Calculated properties

Task: estimate the DFT (PBEsol) result for MoWTa (Amm2).
Answer: volume 16.1 Å³ per atom

Q: What does MACE-MPA-0 (machine-learned potential) give for HfTi3N4 (Pmm2)?
A: The volume is 10.1 Å³ per atom.

Q: What does vdW-DF give for Zn6ZrMg2 (P6/mmm)?
A: The volume is 17.3 Å³ per atom.

Task: estimate the DFT (PBEsol) result for InCuNi2 (I4/mmm).
Answer: volume 12.8 Å³ per atom

Q: What does PET-OMat-S (machine-learned potential) give for wurtzite-derived Mg2SbN3 (Cmc21) (-1.6% uniaxial strain along [001])?
A: The volume is 13.8 Å³ per atom.

Task: estimate the optPBE-vdW result for ZnPtBaGe2 (I-4m2).
Answer: volume 22.3 Å³ per atom

Task: estimate the PBEsol+D3(BJ) result for wurtzite GaP (P63mc).
Answer: volume 19.9 Å³ per atom
Experiment gives GaP (F-43m) a volume of 20.24 Å³/atom (diffraction).

Task: estimate the DFT (PBEsol) result for Co2RuV (P4/mmm).
Answer: volume 11.4 Å³ per atom